{"compound": "B11 TiAu", "space_group": "P4/nmm", "method": "DFT (r2SCAN)", "density [g/cm³]": 12.06, "average nearest-neighbour interatomic distance [angstrom]": 2.722, "unit-cell edge length a [angstrom]": 3.326, "unit-cell parameter c [angstrom]": 6.095, "average Ti-site bond length (12 nearest neighbors) [angstrom]": 2.928, "experiment": "a = 3.335, c = 6.028 Å"}